DFT results

cubic Ag2O (Pn-3m) by DFT-PBEsol -> lattice parameter a 4.707 Å, volumetric mass density 7.379 g/cm3, mean nearest-neighbour distance 2.038 Å, shortest center-to-vertex distance in the Ag coordination polyhedron 2.038 Å, largest Ag–ligand distance in the first coordination shell 2.038 Å; vs experiment: a = 4.72 Å (cubic, 298 K), density = 7.1 g/cm³ (293 to 298 K)
RbScHf2O6 (Amm2), at 2.5 GPa by DFT-r2SCAN -> lattice parameter a 8.116 Å, length of lattice vector b 5.668 Å, lattice parameter c 5.906 Å, volumetric mass density 7.131 g/cm3, mean nearest-neighbour distance 2.087 Å, shortest center-to-vertex distance in the Hf coordination polyhedron 2.011 Å
hexagonal Mn3Pt (No. 194) by DFT (LDA) -> lattice parameter a 5.115 Å, lattice parameter c 3.964 Å, volumetric mass density 13.31 g/cm3, mean nearest-neighbour distance 2.380 Å, shortest center-to-vertex distance in the Mn coordination polyhedron 2.322 Å, largest Mn–ligand distance in the first coordination shell 2.793 Å
tetragonal ordered W0.5Mo0.5O3 (No. 99) by DFT-PBE -> lattice parameter a 5.331 Å, volumetric mass density 5.401 g/cm3, mean nearest-neighbour distance 1.821 Å
orthorhombic Pd2Zn (No. 63), at 8 GPa by DFT-PBEsol -> lattice parameter a 3.599 Å, length of lattice vector b 11.43 Å, lattice parameter c 3.952 Å, volumetric mass density 11.37 g/cm3, mean nearest-neighbour distance 2.575 Å
orthorhombic ordered Ge0.25Si0.75O2 (No. 47), at 5 GPa by DFT-PBEsol -> lattice parameter a 2.724 Å, length of lattice vector b 5.963 Å, lattice parameter c 5.989 Å, volumetric mass density 4.862 g/cm3, mean nearest-neighbour distance 1.778 Å, shortest center-to-vertex distance in the Ge coordination polyhedron 1.830 Å
gamma-titanium monohydride (No. 131) by DFT-PBE -> lattice parameter a 2.949 Å, lattice parameter c 4.597 Å, volumetric mass density 4.061 g/cm3, mean nearest-neighbour distance 1.869 Å
In5Ga3Te3Se5 (Cm), -3% uniaxial strain along [010] by PBE+D3(BJ) -> lattice parameter a 34.18 Å, length of lattice vector b 3.927 Å, lattice parameter c 7.094 Å, volumetric mass density 5.554 g/cm3, mean nearest-neighbour distance 2.606 Å, shortest center-to-vertex distance in the Te coordination polyhedron 2.652 Å
SnSeTe (P3m1), +2% biaxial strain in the (0001) plane by PBE+D3(BJ) -> lattice parameter a 4.202 Å, lattice parameter c 5.353 Å, volumetric mass density 6.599 g/cm3, mean nearest-neighbour distance 2.915 Å, shortest center-to-vertex distance in the Te coordination polyhedron 2.987 Å, largest Te–ligand distance in the first coordination shell 3.183 Å
In2Ga2AlAs5 (Cm), +1% uniaxial strain along [001] by DFT-r2SCAN -> lattice parameter a 21.47 Å, length of lattice vector b 4.113 Å, lattice parameter c 5.892 Å, volumetric mass density 5.114 g/cm3, mean nearest-neighbour distance 2.490 Å, shortest center-to-vertex distance in the In coordination polyhedron 2.608 Å
tetragonal AgAu2N (No. 123), +1% biaxial strain in the (001) plane by DFT-PBEsol (remark: doubtful) -> lattice parameter a 4.228 Å, mean nearest-neighbour distance 2.123 Å, shortest center-to-vertex distance in the N coordination polyhedron 2.114 Å
rhombohedral PbCdTe2 (No. 160) by PBE+D3(BJ) -> lattice parameter a 4.533 Å, lattice parameter c 24.99 Å, volumetric mass density 6.439 g/cm3, mean nearest-neighbour distance 2.884 Å
tetragonal Cs2NiF4 (No. 139) by PBE+U -> lattice parameter a 4.268 Å, lattice parameter c 14.82 Å
trigonal ordered In0.25Ga0.75Te (No. 156), +1.6% biaxial strain in the (0001) plane by PBE+D3(BJ) -> lattice parameter a 4.199 Å, lattice parameter c 16.55 Å, volumetric mass density 5.483 g/cm3, mean nearest-neighbour distance 2.638 Å, shortest center-to-vertex distance in the In coordination polyhedron 2.612 Å, largest In–ligand distance in the first coordination shell 2.825 Å
orthorhombic ordered Sr0.5Ca0.5V2O4 (No. 44) by PBE+U -> lattice parameter a 8.172 Å, length of lattice vector b 9.757 Å, lattice parameter c 5.202 Å
rhombohedral ordered In1.5Al0.5O3 (No. 146), -0.8% uniaxial strain along [0001] by DFT-PBE -> lattice parameter a 5.394 Å, lattice parameter c 14.13 Å, volumetric mass density 6.538 g/cm3, mean nearest-neighbour distance 2.016 Å, shortest center-to-vertex distance in the Al coordination polyhedron 1.937 Å, largest Al–ligand distance in the first coordination shell 2.004 Å
monoclinic YScTa2O8 (No. 3), -0.8% biaxial strain in the (001) plane by DFT-PBEsol -> lattice parameter a 4.921 Å, length of lattice vector b 5.606 Å, lattice parameter c 5.207 Å, volumetric mass density 7.225 g/cm3, mean nearest-neighbour distance 1.962 Å, shortest center-to-vertex distance in the Ta coordination polyhedron 1.885 Å
cubic Re2FeCo20B6 (No. 225) by DFT-PBE -> lattice parameter a 10.44 Å
TaWS2Se2 (P3m1) by PBE+D3(BJ) -> lattice parameter a 3.290 Å, lattice parameter c 12.35 Å, volumetric mass density 8.417 g/cm3, mean nearest-neighbour distance 2.480 Å, shortest center-to-vertex distance in the S coordination polyhedron 2.426 Å, largest S–ligand distance in the first coordination shell 2.451 Å
BaCu (P63/mmc), +3.6% biaxial strain in the (11-20) plane by DFT-PBE -> lattice parameter a 4.599 Å, lattice parameter c 17.25 Å, volumetric mass density 4.336 g/cm3, mean nearest-neighbour distance 2.963 Å, shortest center-to-vertex distance in the Ba coordination polyhedron 3.333 Å, largest Ba–ligand distance in the first coordination shell 3.420 Å; vs experiment: unstrained BaCu (P63/mmc): a = 4.499, c = 16.25 Å
cubic ordered AlSb0.5As0.5 (No. 216) by DFT-PBEsol -> lattice parameter a 11.86 Å, volumetric mass density 3.993 g/cm3, mean nearest-neighbour distance 2.529 Å
BaTiO3 (Amm2), at 6 GPa by DFT-PBE -> lattice parameter a 3.968 Å, length of lattice vector b 5.677 Å, lattice parameter c 5.696 Å, volumetric mass density 6.036 g/cm3, mean nearest-neighbour distance 2.078 Å, shortest center-to-vertex distance in the O coordination polyhedron 1.877 Å; vs experiment: BaTiO3 (Amm2): a = 3.99, b = 5.669, c = 5.682 Å (diffraction, on the paper's own axes); BaTiO3 (P4mm) at ambient pressure: density = 6.08 g/cm³
tetragonal TiWO5 (No. 107) by DFT (LDA) -> lattice parameter a 5.103 Å, lattice parameter c 9.188 Å, volumetric mass density 4.327 g/cm3, shortest center-to-vertex distance in the Ti coordination polyhedron 1.849 Å, largest Ti–ligand distance in the first coordination shell 1.873 Å
orthorhombic ordered In0.75Al0.25P0.5As0.5 (No. 25) by DFT-PBE -> lattice parameter a 4.198 Å, length of lattice vector b 4.213 Å, lattice parameter c 11.92 Å, volumetric mass density 4.592 g/cm3, mean nearest-neighbour distance 2.546 Å, shortest center-to-vertex distance in the In coordination polyhedron 2.580 Å
orthorhombic Ca2CdCo3O6 (No. 69) by PBE+U -> lattice parameter a 9.042 Å, length of lattice vector b 11.17 Å, lattice parameter c 12.85 Å
tetragonal TiNbCuRuAl4 (No. 115) by DFT-PBE -> lattice parameter a 3.887 Å, lattice parameter c 16.13 Å, volumetric mass density 5.633 g/cm3, mean nearest-neighbour distance 2.730 Å, shortest center-to-vertex distance in the Nb coordination polyhedron 2.740 Å, largest Nb–ligand distance in the first coordination shell 2.875 Å
tetragonal Ga3P2Sb (No. 119) by DFT-PBEsol -> lattice parameter a 4.006 Å, lattice parameter c 16.96 Å, volumetric mass density 4.794 g/cm3, mean nearest-neighbour distance 2.423 Å, shortest center-to-vertex distance in the Ga coordination polyhedron 2.392 Å, largest Ga–ligand distance in the first coordination shell 2.579 Å
cubic ZnMn2Te4 (No. 227), -0.75% biaxial strain in the (111) plane by DFT-PBE -> lattice parameter a 11.46 Å, volumetric mass density 6.057 g/cm3, mean nearest-neighbour distance 2.687 Å, shortest center-to-vertex distance in the Zn coordination polyhedron 2.655 Å, largest Zn–ligand distance in the first coordination shell 2.661 Å, ε_⊥ (normal to the (111) plane) 0.600 %; vs experiment: unstrained ZnMn2Te4 (spinel, Fd-3m): a = 11 Å (sample contains ZnTe and unknown impurity, X-ray diffraction)
tetragonal Sr2B2CrO7 (No. 113) by PBE+U -> lattice parameter a 7.528 Å, lattice parameter c 5.110 Å
monoclinic TiW3 (No. 12), -2% uniaxial strain along [010] by DFT-r2SCAN -> lattice parameter a 9.598 Å, length of lattice vector b 4.379 Å, lattice parameter c 6.386 Å, volumetric mass density 15.73 g/cm3, mean nearest-neighbour distance 2.702 Å, shortest center-to-vertex distance in the W coordination polyhedron 2.691 Å
monoclinic ordered Ga0.75Al0.25As (No. 6), +2% biaxial strain in the (001) plane by DFT-PBEsol -> lattice parameter a 7.078 Å, length of lattice vector b 4.096 Å, lattice parameter c 13.10 Å, volumetric mass density 4.687 g/cm3, mean nearest-neighbour distance 2.476 Å, shortest center-to-vertex distance in the Ga coordination polyhedron 2.475 Å
Mg2CdZn3O6 (P3m1), +3% biaxial strain in the (0001) plane by DFT-PBE -> lattice parameter a 3.441 Å, lattice parameter c 15.66 Å, volumetric mass density 4.686 g/cm3, mean nearest-neighbour distance 2.022 Å, shortest center-to-vertex distance in the Cd coordination polyhedron 2.165 Å, largest Cd–ligand distance in the first coordination shell 2.289 Å